Crystal & Symmetry & Case & Theory & Remark & Result & experiment \\
\hline
ordered Ga$_{0.25}$Al$_{0.75}$As$_{0.5}$P$_{0.5}$ & Pm & - & DFT-PBEsol & - & volume per atom 21.6 Å³/atom & - \\
alpha-tungsten hexachloride & - & shear strain of +6.75% between the [1$\bar{1}$00] and [11$\bar{2}$0] directions & mTASK & doubtful & hole conductivity effective mass (directional harmonic mean) 3.609 m_e & - \\
RuRh$_3$Al$_4$ & P4/mmm & - & DFT-r2SCAN & - & D$_{calc}$ 8.158 g/cm3; avg. NN distance r$_{NN}$ 2.570 Å; unit-cell edge length a 4.207 Å; lattice constant c 5.953 Å; average nearest-neighbor distance at the 12-coordinate Rh site 2.713 Å & - \\
Cs$_2$InCl$_5$ & P4/mmm & - & DFT-PBEsol & - & average electron effective mass 0.62 m_e & - \\
BeAu$_2$F$_4$ & I$\bar{4}$2m & - & DFT-r2SCAN & doubtful & lattice constant c 5.488 Å & - \\
Sr$_2$BiI & R$\bar{3}$m & - & PET-OMat-S (machine-learned potential) & - & G$_{VRH}$ 10.99 GPa; polycrystalline Young's modulus (Hill) 27.73 GPa; elastic modulus C$_{11}$ 40.01 GPa; elastic modulus C$_{12}$ 13.33 GPa; elastic modulus C$_{13}$ 11.22 GPa; elastic modulus C$_{33}$ 26.46 GPa & - \\
1T-SnSe2 & P-3m1 & - & r2SCAN+D3(BJ) & - & volume per atom 26.3 Å³/atom & volume = 25.74 Å³/atom (diffraction) \\
Ni3RhPt4 & I4/mmm & - & DFT-PBEsol & - & D(E) averaged from about 0.2 eV below to about 0.2 eV above E$_F$ 1.524 states/eV per atom; degree of spin polarisation around E$_F$ -44.57 %; highest spin moment of any atom 0.762 μ_B & - \\
Pt$_3$ZrTeSe$_7$ & P3m1 & external pressure of 1 GPa & r2SCAN+rVV10 & - & unit-cell edge length a 3.777 Å; lattice constant c 21.64 Å; D$_{calc}$ 8.428 g/cm3; avg. NN distance r$_{NN}$ 2.578 Å & - \\
Ge$_3$S$_2$Te$_4$ & P3m1 & external pressure of 4 GPa & rev-vdW-DF2 & - & volume per atom 22.8 Å³/atom & - \\
Cu$_2$HgSiSeTe$_3$ & Cm & (100)-plane biaxial strain: +3% & MACE-MPA-0 (machine-learned potential) & - & volume per atom 28.7 Å³/atom & - \\
V$_2$Mn$_3$CoGe$_2$ & R3m & - & MACE-MPA-0 (machine-learned potential) & - & compression modulus 192 GPa & - \\
ThPb & R-3m & - & DFT-PBEsol & - & formation energy -0.23 eV atom⁻¹ & - \\
FeMnNi$_3$ & Cmcm & - & DFT-r2SCAN & - & D(E) averaged from about 0.2 eV below to about 0.2 eV above E$_F$ 0.495 states/eV per atom; degree of spin polarisation around E$_F$ -41.57 %; highest spin moment of any atom 3.730 μ_B & - \\
Fe$_3$Pd$_2$Pt$_4$Ni$_3$ & P2/m & - & DFT-PBEsol & - & D(E) averaged from about 0.4 eV below to about 0.4 eV above E$_F$ 0.966 states/eV per atom; degree of spin polarisation around E$_F$ -52.49 %; highest spin moment of any atom 3.194 μ_B & - \\
FePd$_2$Zn & I4/mmm & AFM ↑↓↑↓ & DFT-HSE06 & - & D(E) averaged from about 0.4 eV below to about 0.4 eV above E$_F$ 0.196 states/eV per atom; highest spin moment of any atom 3.478 μ_B; energy difference E − E(ferromagnetic start) 67.40 meV per Fe atom & - \\